Crystal  Space group  Case  Method  Remark  EA [eV]  lab value
KLuS2  R-3m  (10-11) surface, ending in half a plane of K over S, from the bulk band edges  HSE06  -  1.63  -
NaAlI4  Pnma  (100) surface, ending in 2 I over Na, from the bulk band edges  r2SCAN+rVV10  -  2.50  -
terbium disilicate  P-1, #2  (010) face, terminated by O (out of 3 O), with O, 2 O (out of 3 O) and Si beneath, from the bulk band edges  HSE06  4f levels left out  1.93  -
olivine-type SnCa2S4  -  (121) face, S-terminated, with 2 S beneath, from the bulk band edges  r2SCAN+rVV10  -  3.73  -
VCaO3  P-1, #2  (010) face, O-terminated, with Ca beneath, from the bulk band edges  r2SCAN+U  -  1.46  -
ordered CaSe0.5S0.5  R-3m, #166  (10-17) face, terminated by a half-occupied layer of S, with Ca beneath, from the bulk band edges  r2SCAN  -  2.73  -
rhodium(III) oxide(II)  -  (100) face, O-terminated, with Rh beneath, from the bulk band edges  r2SCAN  -  4.01  -
CdI2-type VI2  P-3m1  (10-13) surface, ending in I over I, V and I, from the bulk band edges  r2SCAN+U+rVV10  -  3.45  -
lithium thiocyanate  Pnma, #62  (111) face, terminated by a half-occupied layer of N, with C beneath, from the bulk band edges  HSE06  -  1.91  -
FeC6H2O4N2·2H2O  P-1  (110) surface, ending in 2 H over O and FeC6H2O4N2, from the bulk band edges  HSE06  -  3.25  -
NiGeO3  Pmma, #51  (001) face, O-terminated, with Ge and 2 O beneath, from the bulk band edges  HSE06  -  5.46  -
Pd2BaS4  P2_1/m, #11  (201) face, terminated by S (out of 3 S), with S, 2 S (out of 3 S) and BaPd beneath, from the bulk band edges  r2SCAN  -  4.10  -
BiKP2S6  P2_1, #4  (10-1) face, S-terminated, with 2 S beneath, from the bulk band edges  r2SCAN  -  3.61  -
Cu7YO12  Im-3, #204  (110) face, terminated by 2 O, with O beneath, from the bulk band edges  r2SCAN  -  6.38  -
chalcocyanite (copper sulfate)  -  (010) face, terminated by a half-occupied layer of O, with a half-occupied layer of SO2, a half-occupied layer of O and Cu beneath, from the bulk band edges  HSE06  -  6.93  -
monoclinic cesium tin chloride  P2_1/c, #14  (011) face, Cl-terminated, with Sn, Cl and Sn beneath, from the bulk band edges  HSE06  -  2.84  CsSnCl3 (Pm-3m): electron affinity = 3.47 eV (film, IPES aligned with DFT DOS)
Ba3CO3Cl4  Pnma, #62  (001) face, Cl-terminated, with Ba beneath, from the bulk band edges  HSE06  -  0.26  -
TaBiSrO6  P-31c, #163  (0001) face, terminated by a half-occupied layer of Sr, with 3 O beneath, from the bulk band edges  r2SCAN  -  3.53  -
BaP10  Cmc2_1, #36  (011) face, terminated by 2 P, with 2 P and Ba beneath, from the bulk band edges  HSE06  -  3.25  -
Ag2CuAsS4  I-4  (110) surface, ending in half a plane of AgCu over S, from the bulk band edges  HSE06  -  4.67  -
SrSi2B2O8  Pnma  (001) surface, ending in 2 O over SrB2O, from the bulk band edges  HSE06  -  0.71  -
MnZnSi2O6  C2/c, #15  (110) face, O-terminated, with Mn beneath, from the bulk band edges  HSE06  -  3.09  -
y-yttrium disilicate  -  (001) face, terminated by a half-occupied layer of Y, with O and 2 O beneath, from the bulk band edges  HSE06  -  -0.31  -
Bi3SbSe3  P2_1/m, #11  (001) face, SbSe-terminated, with 2 Bi beneath, from the bulk band edges  r2SCAN+rVV10  -  4.33  -
PbCdK2  Cmcm, #63  (001) face, terminated by a half-occupied layer of Cd, with K2Pb beneath, from the bulk band edges  HSE06  -  2.83  -
C8H8Cu2N8  P2_1/c, #14  (011) face, N-terminated, with N2H beneath, from the bulk band edges  HSE06  -  2.47  -
Tm2(C2O4)3·6H2O  P-1, #2  (-121) face, TmC2O6H5-terminated, with CO3H beneath, from the bulk band edges  HSE06  4f levels left out  3.09  -
BaGe2S5  Fd-3m  (100) surface, ending in S over 2 S (out of Ge2S2), half a plane of Ba, 2 Ge (out of Ge2S2) and 4 S, from the bulk band edges  r2SCAN+rVV10  -  4.38  -
Sr2AgAs2O8  C2/m, #12  (310) face, terminated by 2 O, with O beneath, from the bulk band edges  HSE06  -  5.06  -
Bi2TlCl7  P-1, #2  (100) face, Cl-terminated, with Tl (out of TlCl) and Cl beneath, from the bulk band edges  r2SCAN+rVV10  -  3.86  -
tricobalt tetrasulfide  Fd-3m, #227  (100) face, terminated by 2 S, with 2 Co beneath, from the bulk band edges  r2SCAN  -  5.46  -
ThCr2Si2-type Zn2BaP2  -  (101) face, terminated by a half-occupied layer of Ba, with Zn beneath, from the bulk band edges  HSE06  -  2.12  -